Computed values

crystal; symmetry; case; measured; method; remark; calculated bandgap [eV]
LiRh intermetallic; P-6m2, No. 187; -; band gap = 0 eV (a metal, no gap); HSE06 hybrid DFT; -; 0.00
MnPt5Fe2 intermetallic; I4/mmm, No. 139; -; -; HSEsol; not the ground state; 0.00
GaNH2; P3m1, No. 156; -; -; HSE06+D3(BJ); -; 4.93
Cu3Al3SiSe8; P-4, No. 81; -; -; r²SCAN+SOC; -; 1.74
wurtzite magnesium selenide; -; uniaxially strained by +0.75% along [11-20]; unstrained MgSe (zinc blende, F-43m): band gap = 4.05 eV (300 K); DFT (PBEsol); -; 2.49
CuNbO3; C2/m; +1.6% biaxial strain in the (001) plane; unstrained CuNbO3 (C2/m): band gap = 1.89 eV (powder, diffuse reflectance); HSE06 hybrid DFT; -; 2.13
BeGaAlSe4 (beryllium gallium aluminum selenide); I-4, No. 82; under biaxial strain of +0.8% in the (001) plane; -; WC; -; 1.66
Pd5Sn intermetallic; R32, No. 155; -; -; DFT (PBEsol); -; 0.00